Cs2Pd3Se5 (R-3m), element: Cs | PBEsol, harmonic | lowest zone-centre optic phonon wavenumber calculated with PBEsol (negative when imaginary): 33 cm^-1 | PBEsol wavenumber of the highest mode at q = 0 with no LO-TO correction: 260 cm^-1 | PBEsol frequency of the softest cell-doubling mode (negative values denote imaginary modes): 13 cm^-1 | PBEsol minimum phonon frequency ω_min (negative if imaginary, otherwise set to 0): 0 cm^-1 | PBEsol highest phonon frequency ω_max: 275 cm^-1 | PBEsol mean phonon frequency ⟨ω⟩: 123 cm^-1
F6GaTl3 (C2/c) | GGA-PBE | volume per atom: 19 Å^3/atom
AgFSSr (P4/nmm) | r2SCANh | calculated min. direct gap: 2.33 eV | D_calc: 5.44 g/cm^3 | formation energy ΔE_cp relative to the most competing phases: -14 meV/atom
sodium gadolinium sulfide (NaGdS2) (R-3m) | r²SCAN | formation energy per atom: -2.1 eV atom⁻¹
eitelite C2MgNa2O6 | DD-r2SCANH | calculated VBM–CBM gap: 9.6 eV
manganese(III) fluoride (MnF3) (Immm) | r2SCAN+U | D_calc: 3.77 g/cm^3 | formation energy ΔE_cp relative to the most competing phases: 117 meV/atom | electronic density of states at the Fermi level N(E_F): 0.22 per eV per atom; vs experiment: MnF3 (triclinic, distorted rhombohedral, P-1): density 3.66 g/cm³ (powder, X-ray diffraction)
O4TiV2 (Cmmm) | r2SCAN linear response, Monte Carlo | AFM transition temperature T_N from linear-response J_ij: 488 K
Fr2SnAs2 (Ibam) | r2SCAN+rVV10 | formation energy per atom: -0.5 eV atom⁻¹
CoMgTe2 (I-42d) | r2SCAN+rVV10 | largest local moment: 2.29 Bohr magnetons | μ_0M_s: 0.00 T | energy by which FM order is favored over the best competing order: -105 meV per magnetic atom
HgK2SnTe4 (I-42m) | DD-r2SCANH with spin-orbit coupling | lowest direct band-to-band transition energy minus band gap in DD-r2SCANH: 0.36 eV
lead(II) oxide (PbO) (P2_13) | r2SCAN+rVV10 | calculated VBM–CBM gap: 2.6 eV; vs experiment: PbO (tetragonal alpha-PbO, P4/nmm): band gap 1.9 eV (optical measurement)
Cu2Fe3S10 (P2/m) | GGA-PBE | formation energy per atom: -0.3 eV atom⁻¹
DyRhTe (F-43m) | GGA-PBE (remark: 4f moments left out) | net magnetization: 0.0 Bohr magnetons per atom
CrK2Te2 (C2/m) | r²SCAN | net magnetization: 0.8 Bohr magnetons per atom
Ti7In (P-6m2) | r²SCAN | formation energy per atom: 0.0 eV atom⁻¹
HfS2SeSn (Pnma), gap: HSE06, wavelength: 589, thickness: 500 | r2SCAN+rVV10 | calculated Kane energy at the minimum direct band gap: 0.05 eV
PbI2 (Fd-3m) | HSE | calculated min. direct gap: 3.41 eV; vs experiment: PbI2 (P-3m1): band gap 2.4 eV (approximate)
Bi3IO4 (P4/mmm) | r2SCAN+rVV10 | volume per atom: 19 Å^3/atom
Al4CoNi2 (P4/mmm) | r²SCAN (remark: the magnetic order is undecided) | largest local moment: 1.22 Bohr magnetons | μ_0M_s: 0.18 T | abs((N_↑ − N_↓)/(N_↑ + N_↓)) at E_F: 8 % | energy by which FM order is favored over the best competing order: 2.7 meV per magnetic atom
Sc2V3F15 (Pmm2) | r2SCAN+U | largest local moment: 1.54 Bohr magnetons | μ_0M_s: 0.00 T | energy by which FM order is favored over the best competing order: -9 meV per magnetic atom
Ba3Cl2O4Te (Amm2) | AFQMC on cohesion (with the RPA's size correction) | cohesive energy from auxiliary-field quantum Monte Carlo: 4.71 eV atom⁻¹ | correlation share of E_coh: 39 %
BrCdS2Sb (C2/m) | r²SCAN | bulk elastic modulus: 33 GPa
CGeTiV (P6_3mc) | r²SCAN | volume per atom: 12 Å^3/atom
ordered ZnSe0.5S0.5 (I-42d) | HSEsol | calculated min. direct gap: 2.77 eV | D_calc: 4.84 g/cm^3 | formation energy ΔE_cp relative to the most competing phases: 6 meV/atom
C4CoSc3 (Immm) | r²SCAN | D_calc: 4.54 g/cm^3 | formation energy ΔE_cp relative to the most competing phases: -51 meV/atom | atomisation energy per atom: 6.44 eV atom⁻¹ | electronic density of states at the Fermi level N(E_F): 0.26 per eV per atom
BeNaSb (P6_3/mmc) | GGA-PBE | calculated min. direct gap: 1.52 eV
CsFI (I4/mmm) | HSE | calculated VBM–CBM gap: 2.8 eV
RhIrO4 (P2/c) | r²SCAN | net magnetization: 0.0 Bohr magnetons per atom
BaMnP2Ru (P4/nmm) | r²SCAN | largest local moment: 3.69 Bohr magnetons | μ_0M_s: 0.00 T | abs((N_↑ − N_↓)/(N_↑ + N_↓)) at E_F: 0.0 % | energy by which FM order is favored over the best competing order: -483 meV per magnetic atom
LiPbOBr (Pnma), gap: HSE06 | the Bethe-Salpeter equation (on r2SCAN's bands, from HSE06's gap) | first bright exciton energy (based on the HSE06 gap): 2.93 eV
BaRhRuSb2 (P4/nmm) | r²SCAN | D_calc: 7.78 g/cm^3 | formation energy ΔE_cp relative to the most competing phases: 55 meV/atom | atomisation energy per atom: 4.42 eV atom⁻¹ | electronic density of states at the Fermi level N(E_F): 0.56 per eV per atom
CrNiO5Si (C2/c) | r2SCAN+U | D_calc: 4.48 g/cm^3 | formation energy ΔE_cp relative to the most competing phases: 138 meV/atom